mBJ predicts that a Bi(Ti) center in cubic SrTiO3 (1 out of 8) (remark: doubtful) has a net spin moment of the cell of 0.407 μB and a largest spin moment on one atom of 0.096 μB.
rigid-ion Morse (force field) predicts that MgZnSc4O8 in F-43m has a bulk modulus of 163 GPa.
r2SCAN predicts that a (001) slab of tetragonal GeSiO4 in P-421m, tetragonal (5.6 Å thick film) has an electron affinity of 4.96 eV.
PBE+D3(BJ) predicts that a neutral V(Ba) center in trigonal BaAuInAs2 in P3m1, trigonal (30-atom supercell, referenced to the pure elements) (remark: doubtful: it includes the strain energy of another functional's geometry) has a defect formation energy of 3.53 eV.
PBEsol gives tetragonal CsAgO in I4/mmm, tetragonal an energy of formation of -0.79 eV per atom.
In the lab, undoped CdAl2Se4 (I-4) shows a band gap of 3.08 eV (13 K, optical energy gap). r2SCANh gives As substituting for Se in CdAl2Se4 in Fd-3m (3.12% As) a calculated widest gap near the Fermi level of 1.822 eV, a calculated gap between filled and empty levels of 0.493 eV, a net spin moment of the cell of 1 μB and a largest spin moment on one atom of 0.210 μB.
When SnSSe (alloy, P-3m1) is measured, the band gap is 1.59 eV (nanostructure, diffuse reflectance). HSE06 predicts that a freestanding sheet of 1T-SnSSe (3-layer slab) has a calculated band gap of 1.30 eV.
r2SCAN+D3(BJ) gives orthorhombic ZnSiN2 in Pna21 a calculated smallest direct gap of 4.017 eV.
MS2 gives monoclinic Sr2Hf2Pb2As in Cc, monoclinic (remark: doubtful: it includes the strain energy of another functional's geometry) an energy of formation of -0.43 eV per atom.
PBE predicts that a neutral Li vacancy (site 1 of 2) in Li3Zn2SbO6 in C2/m (36-atom cell) has a net spin moment of the cell of 0.968 μB and a largest spin moment on one atom of 0.101 μB.
PBEsol predicts that a (010) slab of monoclinic CsRb in P21/m, monoclinic (12.6 Å thick film) has a surface energy of 0.08 J/m².
PBEsol predicts that a neutral C(Ge) center (site 1 of 2) in trigonal Si2CGe in P3m1, trigonal (32-atom supercell, referenced to the pure elements) (remark: doubtful) has a defect formation energy of -1.11 eV.
PBE predicts that monoclinic Ca2ZrTiO6 in C2/m, monoclinic has an energy of formation of -3.22 eV per atom.
r2SCAN gives IrCuAl2 in Cmme a density of states within about 0.2 eV of the Fermi level of 0.072 states/eV per atom.
PBEsol gives tetragonal RuRhAl2 in P4/mmm, tetragonal a volume of 13.1 Å³ per atom.
PBEsol gives a (11-20) slab of rhombohedral TiNbC2 in R-3m, rhombohedral (6.2 Å thick film) a density of states within about 0.2 eV of the Fermi level of 0.556 states/eV per atom.